First-principles data

When HgAcO6I in #149 is calculated with B1WC, the calculated bandgap is 2.91 eV.
When Sn3S2Se4 in P-3m1 (on the lattice of Zr3S2Se4) is calculated with HSE06 hybrid DFT, the calculated bandgap is 1.31 eV.
When strontium aluminate (SrAl2O4) in #227 is calculated with DFT-LDA, the calculated bandgap is 3.20 eV. When SrAl2O4 (P21) is measured, the optical gap is 6.5 eV (onset of fundamental absorption in VUV spectra).
We ran HISS on GaSH in #1 and found that its calculated bandgap is 3.44 eV.
We ran r2SCAN meta-GGA on Al4NbTa in #216 and found that its calculated bandgap is 0.00 eV.
When AlMoTi4 in #123 (at the lattice parameters of V4MoAl) is calculated with DFT (PBEsol), the calculated bandgap is 0.00 eV.
We ran HSE06 hybrid DFT on La2IrGaSb in P4/mmm (on the lattice of La2CoGaSb) and found that its calculated bandgap is 0.00 eV.
When BN in Fmm2 (+6.75% shear strain between [001] and [100]) is calculated with B3LYP, the calculated bandgap is 5.08 eV. Experiment gives unstrained BN (hexagonal, P63/mmc) a band gap of 5.97 eV (bulk).
When Ta3Te in #223 is calculated with HSE06 hybrid DFT, the calculated bandgap is 0.00 eV.
When RhCdTlCl6 in #149 is calculated with HSE06 hybrid DFT, the calculated bandgap is 3.28 eV.
We ran r2SCAN+D3(BJ) on SnTiZrSe6 in #156 (+1.5% [0001] uniaxial strain, lateral dimensions fixed) and found that its calculated bandgap is 0.29 eV.
We ran DFT-LDA on bronze-phase titania and found that its calculated bandgap is 2.83 eV. Experimentally, it has a band gap of 3.0 eV (TiO2 (B), n-type).